| formula | space group | method | remark | energy of formation [eV per atom] | measured |
|---|---|---|---|---|---|
| MnFeGe | Pnma, no. 62 | hybrid DFT (HSE06) | doubtful: it includes the strain energy of another functional's geometry | 0.01 | - |
| TlCuZrSe3 | Cmcm, no. 63 | DFT (r2SCAN) | - | -1.03 | - |
| FrCdP | P4/nmm, no. 129 | r2SCAN+SOC | doubtful: it includes the strain energy of another functional's geometry | -0.43 | - |
| chalcopyrite ZGP | I-42d, no. 122 | rSCAN | doubtful: it includes the strain energy of another functional's geometry | -0.29 | formation enthalpy = -96.7 kJ/mol |
| BaRu2O6 | Pbam, no. 55 | hybrid DFT (HSE06) | doubtful: it includes the strain energy of another functional's geometry | -1.23 | - |
| Ti2Ga3 | P4/m | DFT (PBEsol) | - | -0.52 | - |
| SrMg2F6 | P-31m | DFT (r2SCAN) | doubtful: it includes the strain energy of another functional's geometry | -3.98 | - |
| PdCu | R-3m, no. 166 | DFT (PBEsol) | - | -0.08 | PdCu (Pm-3m): formation enthalpy = -25.3 kJ/mol |